[HSE06] BaNi2P2 (space group I4/mmm), +2.4% biaxial strain in the (001) plane: volume = 19.1 Å³ per atom
[SevenNet-l3i5 (machine-learned potential)] NaLi2F3 (space group Immm, no. 71): volume = 10.4 Å³ per atom
[MACE-MPA-0+D3(BJ) (machine-learned potential)] shcherbinaite (divanadium pentoxide): volume = 13.1 Å³ per atom [measured: volume = 12.91 Å³/atom (diffraction)]
[PET-MAD-S 1.6 (machine-learned potential)] Zr3AgZn2 (space group P4/mmm, no. 123), biaxially strained by -1.6% in the (001) plane: volume = 18.8 Å³ per atom
[r2SCAN] chalcopyrite silver aluminum ditelluride, biaxially strained by +0.8% in the (110) plane: volume = 31.0 Å³ per atom [measured: unstrained AgAlTe2 (I-42d): volume = 29.31 Å³/atom (diffraction)]
[HSE06+D3] zinc(II) bromide (space group P-3m1, no. 164): volume = 25.9 Å³ per atom [measured: ZnBr2 (I41/acd): volume = 29.42 Å³/atom (diffraction)]
[vdW-DF2] SiC (space group I212121), at 5 GPa: volume = 11.3 Å³ per atom [measured: SiC (R3m) at ambient pressure: volume = 10.35 Å³/atom (diffraction)]
[PBEsol] zincblende beryllium monosulfide (space group F-43m, no. 216), biaxially strained by +0.75% in the (110) plane: volume = 14.3 Å³ per atom
[r2SCAN] GaAl3P2As2 (space group Pmm2), at 4.5 GPa: volume = 20.6 Å³ per atom
[optPBE-vdW] Cd2STe (space group I-42d, no. 122): volume = 31.1 Å³ per atom
[HSE06] YSH (space group P63/mmc), -2% biaxial strain in the (11-20) plane: volume = 14.6 Å³ per atom
[HSE06] Ta3Nb5Au2 (space group Amm2, no. 38), pressure: 8 GPa: volume = 17.0 Å³ per atom
[PBEsol] Ta6V2CrCo3 (space group Immm, no. 71): volume = 14.3 Å³ per atom
[HISS] CsKCd2AsP (space group C2/m): volume = 31.3 Å³ per atom
[r2SCAN] PbRhF6 (space group R-3, no. 148): volume = 15.2 Å³ per atom
[MACE-MPA-0 (machine-learned potential)] CrWF6 (space group R-3): volume = 14.6 Å³ per atom